DFT results

MnIr2 (space group C2/m) was studied in r²SCAN (remark: not the ground state; doubtful), where its average DOS within approximately ±0.2 eV of the Fermi level equals 0.922 states/eV per atom, its polycrystalline shear modulus in the Voigt-Reuss-Hill approximation equals 188.4 GPa, its VRH Young's modulus equals 480.9 GPa, its Poisson's ratio (Hill) equals 0.276, its longitudinal sound speed in the polycrystalline material equals 5.708 km/s and its S-wave velocity of the polycrystalline material equals 3.174 km/s. Within HSE06, ytterbium oxysulfide (space group P-3m1) (at 3 GPa) is found to have a cell parameter a of 3.668 Å, a c of 6.414 Å, a density ρ of 9.114 g/cm3 and a ⟨d<sub>NN</sub>⟩ of 2.310 Å. As measured, Yb2O2S (P-3m1) at ambient pressure has a = 3.722 Å (powder XRD) and a density of 8.69 g/cm³ (X-ray). Within r²SCAN, monoclinic zinc tungstate (-1% (010) biaxial strain) is found to have a calculated VBM–CBM gap of 3.17 eV. Pb<sub>4</sub>Bi<sub>2</sub>O (space group I4/mmm) was studied in r²SCAN, where its density ρ equals 10.17 g/cm3, its ⟨d<sub>NN</sub>⟩ equals 2.776 Å, its cell parameter a equals 4.964 Å, its c equals 16.74 Å and its mean distance between the Pb site and its first-shell neighbors equals 2.558 Å.